DFT results

We ran r²SCAN+SOC on a (1 0 0) slab of MgAgCu2 (I4/mmm) (7.7 Å thin film) (remark: doubtful: the k-mesh, or the interpolation on it, may be too coarse) and found that its work function is 3.97 eV.
We ran r²SCAN50 on LiAgGa2Se4 (I-4) and found that its theoretical largest eigenvalue gap in the neighborhood of the Fermi level is 4.778 eV and its theoretical occupied-unoccupied gap is 4.778 eV. Experiment gives Li0.5Ag0.5GaSe2 (alloy, I-42d) a band gap of 2.2 eV.
We ran HSE06 on a (1 1 0) slab of CaCuAs (I4_1md) (7.2 Å thin film) and found that its ionization potential (IP) is 4.33 eV.
When a (0 0 1) slab of Hf5NbRu6 (Immm) (20.3 Å thin film) is calculated with r²SCAN+SOC, the theoretical band-gap energy is 0.00 eV.
When a (0001) film of Sc2Ni6Si (about 11 Å thick (on the ordered crystal's own axes), with Fe for the outermost Ni) is calculated with HSE06 (remark: doubtful), the work function is 4.47 eV.
When O substituting for N in HfN (P63/mmc) (1 in 24) is calculated with r2SCAN, the length of lattice vector a is 3.141 Å, the unit-cell parameter c is 5.438 Å, the average distance from the impurity site to the 6 nearest atoms is 2.312 Å and the per-atom volume change ΔV/V0 is 0.045 %.
When CaLaPdCu (Amm2) is calculated with r2SCAN, the DOS within ~0.4 eV of EF is 0.648 states/eV per atom.
We ran PET-OMat-S (machine-learned potential) on a (0 1 0) slab of Tb2Mo3Si4 (P2_1/c) (10.2 Å thin film) and found that its E_surf is 1.95 J/m^2.
When a (11-20) slab of RhTeS2 (R-3m) (3.5 Å thin film) is calculated with GAM, the work function is 4.98 eV.
When a (11-20) slab of FrOsF6 (R-3) (12.1 Å thin film) is calculated with r2SCAN, the E_surf is 0.10 J/m^2.
When a (10-10)-cut slab of MgZrAl (thickness t ≈ 14 Å (ordered-cell indices), In substitution at the outermost Al sites) is calculated with HISS (remark: doubtful: the average over energy may be far from the value at the Fermi level itself, and can even change the other way), the DOS within ~0.2 eV of EF is 0.564 states/eV per atom.
We ran LDA on GeSi5 (R32) and found that its theoretical band-gap energy is 0.35 eV.
We ran PBEsol on a (1 1 0) slab of Mo3Ge2Si4 (I4/mmm) (9.1 Å thin film) and found that its DOS within ~0.2 eV of EF is 0.499 states/eV per atom.
We ran TASK on KNaSmTaO5 (P4/nmm) and found that its maximum local spin moment is 4.936 μB.
When iron on the copper site in rhombohedral β-CuCNS (1 of 8 replaced) is calculated with PET-OMat-S (machine-learned potential), the ΔE_sub is 0.75 eV.
When neutral antisite chromium on the aluminum sublattice in Cr6AlP (Pm-3) (32 atoms/cell) is calculated with r2SCAN, the DOS within ~0.4 eV of EF is 0.748 states/eV per atom.